First-principles data

anosovite-type tritantalum pentanitride, rhenium-for-tantalum substitution (Re_Ta) (site 2 of 2), substitution level 1/18; r2SCAN+D3(BJ)-ATM; cell spin magnetic moment: 2 μB; maximum local spin moment: 0.879 μB
Rb2CuCl2Br2 (space group No. 64); DFT-HSE06 (remark: doubtful); calculated band gap E_g: 1.85 eV; vs observed: optical gap = 1.88 eV (powder, called the band gap by the source)
ordered Cd0.5Zn0.5S0.5Se0.5 (space group No. 6), neutral selenium antisite on the sulfur site (Se_S) (site 2 of 4), 32-atom simulation cell; DFT-HSE06; average outward displacement of the defect's nearest neighbors: 0.079 Å; maximum host-atom displacement: 0.115 Å
Mg3LaY2Ir3 (space group No. 38), (010) surface plane, 6.3 Å thick film; r2SCAN+SOC; WF: 3.17 eV
Bi4S3 (space group No. 12); rev-vdW-DF2; length of lattice vector a: 7.236 Å; unit-cell parameter b: 4.204 Å; unit cell dimension c: 13.28 Å; crystallographic density D_x: 7.800 g/cm^3; avg. NN distance r_NN: 2.886 Å; mean S–neighbor distance (3 nearest neighbors): 2.858 Å; vs observed: Bi4S3 (ikunolite, R-3m): density = 7.97 g/cm³
HfTe3 (space group P21/m), I substituting for Te (site 1 of 3), 1 in 24; r2SCAN+D3(BJ); energy of substitution: -0.30 eV
SrPdAgAs2 (space group No. 129); vdW-DF; calculated band gap E_g: 0.00 eV
Rh2Pd (space group No. 164), (0001) surface plane, 19.8 Å thick film; HISS+SOC; WF: 4.88 eV